Computed values

formula	symmetry	case	theory	remark	result	experiment
Zr3Si3N8	R3	-	DFT-r2SCAN	-	theoretical smallest direct gap 2.857 eV	-
ordered Sc0.5In0.5N	P4/mmm	-	LDA+SOC	doubtful	hole mass (harmonic mean over directions) 0.512 m_e	-
RuIr2TaO8	Cmm2	-	LAK	doubtful: it includes the strain energy of another functional's geometry	formation energy -1.7 eV per atom	-
AgHgAsS3	Cc	-4.5% biaxial strain parallel to (001), zero out-of-plane strain	LAK	-	hole mass (harmonic mean over directions) 0.870 m_e	-
FeTi2S2Se2	C2/m	-	DFT-PBE	-	theoretical band gap 0.0 eV	-
paraelectric hexagonal YGaO3	-	-	rSCAN	-	volume 12 Å³ per atom	-
Ga2AlAs2Sb	I-4m2	-	DFT-PBE	-	volume 26 Å³ per atom	-
γ-PtBi2	-	biaxially strained by -3% in the (0001) plane	DFT-PBE	-	theoretical band gap 0.0 eV	unstrained PtBi2 (trigonal layered, P31m): band gap 0 eV (metallic, no gap)
brookite TiO2	Pbca	-	DFT-PBEsol	-	volume 11 Å³ per atom	volume 10.72 Å³/atom (diffraction)
CuI2	P4/mmm	-	PBE+D3(BJ)	doubtful	density of states within about 0.2 eV of the Fermi level 0.567 states/eV per atom	-
Sr2InVS6	Pmm2	-	DFT-HSE06	-	theoretical band gap 0.6 eV	-
Pb3HfSn2O9	Cmmm	-	SevenNet-0 (machine-learned potential)	-	lowest optical phonon at the zone centre (negative if imaginary) -133.2 cm⁻¹	-
Ti2N2O	Cmc21	-	rSCAN	doubtful	hole mass (harmonic mean over directions) 2.023 m_e	-
NbAl	Cmmm	-	DFT-PBE	-	density 5.917 g/cm³; mean distance to the nearest neighbour 2.822 Å; lattice constant a 3.701 Å; lattice constant b 4.267 Å; lattice constant c 4.261 Å; mean distance from the Nb site to its 12 nearest neighbours 2.887 Å	-
Ni3Cu3Sn2	Pmm2	4 GPa	DFT-PBE	-	lattice constant a 4.278 Å; lattice constant b 5.385 Å; lattice constant c 4.630 Å; density 9.405 g/cm³; mean distance to the nearest neighbour 2.593 Å; shortest distance from Sn to its first shell of neighbours 2.644 Å	-
Ti2PtCu	P4/mmm	-	RPBE	-	density of states within about 0.2 eV of the Fermi level 1.218 states/eV per atom; mean Fermi velocity 2.597 10⁵ m/s	-
Cr2S3	R-3	uniaxial strain ∥ [0001]: +2.4%	CHGNet 0.3.0 (machine-learned potential)	-	energy relative to the unstrained cell 1.514 meV/atom; uniaxial stress, positive in tension 1.166 GPa	-
La10MnGa3	P63/mmc	-	DFT-PBE	-	formation energy -0.2 eV per atom	-
defect pyrochlore CsW2O6	-	-	DFT-PBE	doubtful: the average over energy may be far from the value at the Fermi level itself, and can even change the other way	density of states within about 0.4 eV of the Fermi level 0.507 states/eV per atom	-
MgSiO3	C2/m	biaxially strained by +1% in the (001) plane	DFT-PBEsol	-	volume 9 Å³ per atom	unstrained MgSiO3 (Pbca): volume 10.43 Å³/atom (diffraction)
TiCo2Al	P4/mmm	uniaxial strain ∥ [001]: -2.4%	DFT-PBE	-	volume 12 Å³ per atom	-
W3SeO12	Pmmm	-	DFT-PBEsol	-	volume 13 Å³ per atom	-
NbSeI2	-	two-dimensional crystal, in-plane strain: +2.4%, biaxial	DFT-PBEsol	-	mean distance to the nearest neighbour 2.561 Å; height between the outermost atoms 4.402 Å; shortest distance from Se to its first shell of neighbours 2.298 Å; longest distance from Se to its first shell of neighbours 2.298 Å	-
TiTaAl6	P4/mmm	biaxially strained by +1% in the (001) plane	PET-MAD-S 1.6 (machine-learned potential)	-	volume 16 Å³ per atom	-